First-principles data

Compound; Space group; System; Method; V/N [Å^3/atom]; experiment
BaCu4As2; #166; (0001) biaxial strain, ε = +1.6%; PET-OMat-S (machine-learned potential); 18.6; unstrained BaCu4As2 (R-3m): volume = 18.09 Å³/atom (diffraction)
Sr2ZrTiO6; #12; -; rigid-ion Morse (force field); 13.1; -
RbKCdO2; #107; (001) biaxial strain, ε = -1.5%; MACE-MPA-0+D3(BJ) (machine-learned potential); 22.9; -
TiNb2AlC2; #194; -; r2SCAN+SOC; 13.1; -
BaCaSbBr; R-3m; -; DFT-PBEsol; 37.1; -
C3H5N9; #2; (001) biaxial strain, ε = +2%; PET-OMat-S+D3(BJ) (machine-learned potential); 10.2; unstrained C3H5N9 (P-1): volume = 9.92 Å³/atom (150 K, diffraction)
Y3ScO6; #146; +0.8% axial strain in the [0001] direction; DFT (r2SCAN); 13.8; -
W2Pt3; #139; -; BEEF-vdW; 15.8; -
cubic ScPb2TaO6; #225; at a pressure of 12 GPa; DFT-PBEsol; 12.5; -
PbZnTe2; #156; -; DFT-PBEsol; 35.2; -
wurtzite-derived Mg2PN3; -; -1.2% axial strain in the [010] direction; PET-OMAD-S (machine-learned potential); 10.8; unstrained Mg2PN3 (Cmc21): volume = 10.87 Å³/atom (diffraction)
chlorine; #139; -; rev-vdW-DF2; 22.5; Cl (Cmce): volume = 28.35 Å³/atom (100 K, diffraction)